Simulation summary

With r2SCAN, we obtain for monoclinic Ag4In4O32Se7W (Cm) a bulk modulus of 38 GPa. Calculations on triclinic AgAs3H2O9 (P-1) with r2SCAN+rVV10 yield a density of 4.59 g/cm³, an energy above competing phases of 4 meV/atom and a cohesive energy of 4.00 eV/atom. With r2SCAN, we obtain for the (100) surface of CuMnVO4 (Cmcm) a surface energy of 0.60 J/m². Calculations on the (101) surface of NbSi (Pnma) (slab: large) with r2SCAN yield an adsorption energy of H by r2SCAN of -0.507 eV. With r2SCAN, we obtain for monoclinic C3Hf4 (C2/m) a volume of 14.3 Å³ per atom. Calculations on zinc-blende aluminum phosphide with r2SCAN+rVV10 yield a formation energy of -0.73 eV per atom. In the lab, it shows a formation enthalpy of -39.8 kcal/mol (298 K). With HSE06, we obtain for orthorhombic GaMg2N4Sb (Pmn21) a calculated least direct gap of 2.64 eV. With a search for surface states (r2SCAN), we obtain for GaTa3O9 (Pmma) (remark: the crystal distorts in a learned potential) a calculated reach of empty surface states into the gap of 0.00 eV, a calculated reach of filled surface states into the gap of 0.26 eV and a calculated part of the gap that surface states fill of 0.26 eV. Calculations on the hexagonal C3PbTi4(0001) surface (P63/mmc) with r2SCAN yield a surface energy of 1.30 J/m². Calculations on the trigonal GeLiSbSe3(11-20) surface (P3m1) with r2SCAN+rVV10 yield a semilocal electron affinity of 4.02 eV and a semilocal ionisation energy of 4.80 eV. With r2SCAN, we obtain for NdNi6Ge4 (P-6m2) a volume of 13.8 Å³ per atom. Calculations on a neutral O vacancy (V_O) in tetragonal MoO6Sc2 (P42/mnm) (O-rich growth conditions) with r2SCAN yield a formation energy of 4.07 eV. With r2SCAN, we obtain for hexagonal IrMg3 (P63/mmc) a density of 5.98 g/cm³, an energy above competing phases of 16 meV/atom, a cohesive energy of 3.40 eV/atom and a states at Fermi level of 0.35 per eV per atom. With HSE06+D3, we obtain for orthorhombic Bi2SSe2 (Pnma) a calculated least direct gap of 1.42 eV, a calculated band gap with spin-orbit coupling of 0.92 eV, a density of 7.95 g/cm³ and an energy above competing phases of -2 meV/atom. With r2SCAN, harmonic, we obtain for tetragonal Ag9Ga2Sr (I41/amd) a lowest optical phonon at Γ (negative if imaginary) by r2SCAN of 42 cm⁻¹, a highest phonon at Γ without the LO shift by r2SCAN of 184 cm⁻¹, a lowest phonon among the waves that double the cell (negative if imaginary) by r2SCAN of 26 cm⁻¹, a most imaginary phonon (negative, or 0 if there is none) by r2SCAN of 0 cm⁻¹, a top of the phonon spectrum by r2SCAN of 185 cm⁻¹ and a mean phonon frequency by r2SCAN of 101 cm⁻¹. With r2SCAN+rVV10, we obtain for orthorhombic Ca5In2Sb6 (Pbam) a formation energy of -0.94 eV per atom. Calculations on orthorhombic SrSeO3 (strontium selenite) (Pnma) with DD-r2SCANH with spin-orbit coupling yield an excess of the least direct gap over the band gap by DD-r2SCANH of 0.10 eV. With r2SCAN, we obtain for the Heusler MnNi2Sn(110) surface (Fm-3m) a surface energy of 1.34 J/m². Calculations on Si2Se (Cmcm) with optB86b-vdW yield an elongation of the equilibrium shape of 1.15, a flatness of the equilibrium shape of 4.173, a share of the equilibrium shape on its main form of face of 71 %, a mean surface energy of the equilibrium shape of 0.39 J/m², a formation energy of a 5 nm particle of -0.047 eV per atom and a sphericity of the equilibrium shape of 0.64. With r2SCAN+rVV10, we obtain for the orthorhombic Al9Ca3Pd2(010) surface (Immm) a surface energy of 1.19 J/m². Calculations on the monoclinic Dy2Ge4Ta3(100) surface (P21/c) with r2SCAN yield a work function of 4.22 eV. Calculations on orthorhombic CaTaO2N (calcium tantalum oxynitride) (Pmc21) with HSE06 yield a calculated least direct gap of 2.74 eV. In experiments on CaTaO2N (orthorhombic perovskite, Pnma), the band gap is 2.4 eV (powder, diffuse reflectance). Calculations on tetragonal Mo3Ta5 (P4/mmm) with r2SCAN yield a bulk modulus of 227 GPa. With r2SCAN+rVV10, we obtain for fcc lanthanum (treated as non-magnetic) a density of 6.43 g/cm³, a cohesive energy of 4.20 eV/atom and a states at Fermi level of 1.888 per eV per atom. In experiments on La (P63/mmc), the cohesive energy is 4.491 eV per atom. In experiments on La (fcc, Fm-3m), the density is 6.15 g/cm³ (293 K). With HSE06, we obtain for monoclinic Al2Ca3P4 (C2/c) a magnetic moment of 0.00 μB per atom. Calculations on the (101) surface of Ag2HgGeSeS3 (P1) with r2SCAN+rVV10 yield a surface energy of 0.40 J/m². With r2SCAN+U, we obtain for Li7Mn16O32 (P1) a calculated band gap of 0.84 eV. Calculations on the orthorhombic RhY3(010) surface (Pnma) with r2SCAN yield an adsorption energy of whole H2 in r2SCAN of -0.16 eV. With r2SCAN+rVV10, we obtain for the (110) surface of Na2InAlTe4 (I-4) a surface energy of 0.41 J/m². Calculations on NiCO3 (R-3c) with r2SCAN yield a formation energy of -1.41 eV per atom. Experimentally, it has a formation enthalpy of -680 kJ/mol (298 K). With r2SCAN, we obtain for rhombohedral Cs2K7 (R-3m) a volume of 91.2 Å³ per atom. With r2SCAN, we obtain for tetragonal Mo2FeB2 (molybdenum iron boride) (P4/mbm) a calculated band gap of 0.00 eV.